Simulation summary

When Pb₂GaNbO₆ in Fm3̄m, cubic is calculated with r²SCAN, the average volume per atom is 12.6 Å³/atom.
We ran MACE-MPA-0 (machine-learned potential) on TiRuNi₃Co₃ in Amm2, orthorhombic and found that its average volume per atom is 11.9 Å³/atom.
We ran GGA-PBEsol on FeNiPt₂ in P1̄, triclinic and found that its average volume per atom is 13.2 Å³/atom.
When Sn4SiCGe4 in P1 (at 3 GPa) is calculated with r²SCAN, the average volume per atom is 23.0 Å³/atom.
We ran r²SCAN on Al3B2Sb5 in I-4m2 (-4.5% biaxial strain in the (001) plane) and found that its average volume per atom is 23.3 Å³/atom.
When B2 YbZn in Pm-3m is calculated with HSE, the average volume per atom is 25.1 Å³/atom. Measurements on it find a volume of 23.90 Å³/atom (diffraction).
We ran GGA-PBEsol on CaRh₃Sn₂ in P6/mmm, hexagonal and found that its average volume per atom is 19.4 Å³/atom.
We ran r²SCAN on HfPdCuIn in F4̄3m, cubic and found that its average volume per atom is 16.8 Å³/atom.